First-principles data

Calculations on KAlZr2O6 (Fm-3m) with MACE-MPA-0 (machine-learned potential) (remark: without LO-TO splitting) yield a top optical phonon of 805 cm⁻¹.
With r2SCAN, we obtain for cubic IrMnCoSi (F$\bar{4}$3m) a mean Fermi velocity of 6.629 10⁵ m/s and a largest spin moment on one atom of 3.419 μB.
Calculations on cubic ordered Si$_{0.5}$Sn$_{0.5}$ (Pm$\bar{3}$m) with optB88-vdW (remark: doubtful: it includes the strain energy of another functional's geometry) yield an energy relative to the P2/c structure of 208.4 meV/atom.
With PBE+D3(BJ), we obtain for orthorhombic NbW$_{3}$S$_{8}$ (Pmm2) (under biaxial strain of +0.5% in the (010) plane) an energy relative to the unstrained cell of 0.711 meV/atom and a mean in-plane stress, positive in tension of 1.385 GPa.
In experiments on MnS (F-43m) at ambient pressure, the volume is 21.95 Å³/atom (diffraction). Calculations on cubic MnS (Fm$\bar{3}$m) (under 2 GPa) with PBEsol yield a volume of 15 Å³ per atom.
With PBEsol, we obtain for rhombohedral ordered LiTa$_{0.5}$Nb$_{0.5}$O$_{3}$ (R$\bar{3}$) (under uniaxial strain of +2% in the [1$\bar{1}$00] direction, other dimensions fixed) a calculated smallest direct gap of 2.898 eV.
With PBE+U, we obtain for hexagonal CsFeAs$_{3}$O$_{9}$ (P$\bar{6}$c2) a largest spin moment on one atom of 4.200 μB.
In experiments on Sn (I41/amd), the volume is 27.05 Å³/atom (diffraction). With GFN1-xTB (tight binding), we obtain for hexagonal Sn (P6$_{3}$/mmc) a volume of 34 Å³ per atom.
Calculations on orthorhombic MnSiN$_{2}$ (Pna2$_{1}$) (under biaxial strain of +2.4% in the (001) plane) with r2SCAN yield a largest spin moment on one atom of 3.823 μB.
Calculations on Hf3VS8 (P-3m1) with LDA yield a largest spin moment on one atom of 1.112 μB.
Measurements on Se (P3221) find a volume of 26.10 Å³/atom (diffraction). With r2SCAN+D3(BJ), we obtain for trigonal Se a volume of 27 Å³ per atom.
With PBEsol, we obtain for orthorhombic NbMoB$_{4}$ (Pmmm) a lattice constant a of 3.053 Å, a lattice constant b of 3.287 Å, a lattice constant c of 5.292 Å, a density of 7.259 g/cm³ and a mean distance to the nearest neighbour of 1.971 Å.